Computed values

Q: What does r2SCAN+rVV10 give for the (0 1 2) face of NiSc2As (P21/m)?
A: The WF is 3.70 eV.

Q: What does r2SCAN give for GaCo4Fe7 (P-1)?
A: The density ρ is 8.27 g/cc, the E_compound − E_competing phases is 53 meV per atom, the cohesive energy of the solid is 4.67 eV per atom and the DOS at EF is 0.42 per eV per atom.

Task: estimate the r2SCANh result for Sr2NH (R-3m) (remark: without LO-TO splitting).
Answer: ω_max(Γ) 720 cm^-1

Q: What does r2SCAN+rVV10 give for Bi4In4K3 (I4/mmm)?
A: The net magnetic moment μ is 0.00 μB/atom.

Task: estimate the DD-RSH-CAM result for tricalcium aluminate (I4/mmm).
Answer: calculated bandgap difference (lowest direct − fundamental, DD-RSH-CAM) 0.31 eV

Task: estimate the HSE06 result for SnLa2O5 (Pnma).
Answer: calculated band gap Eg 4.51 eV

Task: estimate the r2SCAN result for Ni3Sn-type InSc3.
Answer: density ρ 4.48 g/cc, E_compound − E_competing phases -24 meV per atom, cohesive energy of the solid 4.00 eV per atom and DOS at EF 0.77 per eV per atom
Experiment gives InSc3 (P63/mmc) a density of 4.38 g/cm³ (hexagonal).

Task: estimate the HSE06 result for GaInSeS2 (Cc).
Answer: calculated smallest direct band-gap energy Eg,dir 2.36 eV, density ρ 4.23 g/cc and E_compound − E_competing phases 34 meV per atom

Q: What does r2SCAN give for GaSiO3 (P-31m)?
A: The Debye sound velocity is 4.77 km/s, the maximum sound velocity over all directions is 8.95 km/s, the lowest elastic wave velocity along any direction is 3.43 km/s, the polycrystalline specific acoustic impedance ρv_L is 33.4 MRayl and the minimum lattice thermal conductivity at 300 K (Cahill model) is 1.38 W m⁻¹ K⁻¹.

Task: estimate the r2SCAN+rVV10 result for NbTe4Br (C2/c).
Answer: cell volume per atom 30.7 A^3/atom

Q: What does r2SCAN, with HSE06's ε∞ give for NiBa3O4 (R3c)?
A: The static relative permittivity is 20.9.

Q: What does r2SCAN give for SnIn2ZnP4 (I-4)?
A: The formation energy is -0.32 eV per atom.

Task: estimate the r2SCAN result for Ag2GaAlS4 (I-4).
Answer: r2SCAN electronic dielectric constant 5.74

Task: estimate the r2SCAN+rVV10 result for CaBi2Ta2O9 (I4/mmm).
Answer: cell volume per atom 13.1 A^3/atom
In experiments on CaBi2Ta2O9 (Cmc21), the volume is 13.21 Å³/atom (diffraction).

Task: estimate the r2SCAN result for calcite-type titanium borate (remark: the magnetic order is undecided).
Answer: largest local moment 0.74 Bohr magnetons, μ_0M_s 0.25 T and FM stabilisation energy against the most favourable competing order 0.0 meV per magnetic atom

Q: What does AMSET without the carriers' screening of phonons (r2SCAN's bands fitted to HSE06's, with spin-orbit coupling) give for Zn3SeS2 (Fdd2)?
A: The polar optical phonon (POP) fraction of intrinsic electron scattering at 600 K is 96 %, the ratio of the maximum n-type power factor along the best axis to the worst-axis power factor at the same carrier concentration (AMSET, 600 K) is 1.0, the AMSET power factor at 600 K and optimal electron doping along the most favourable axis is 4.0 μW/(cm K²), the n-type electrical conductivity from AMSET at a carrier density of 10¹⁹ cm⁻³ and T = 600 K is 117 S/cm and the AMSET carrier mobility at an n-type doping level of 10¹⁹ cm⁻³ and T = 600 K is 73 cm² V⁻¹ s⁻¹.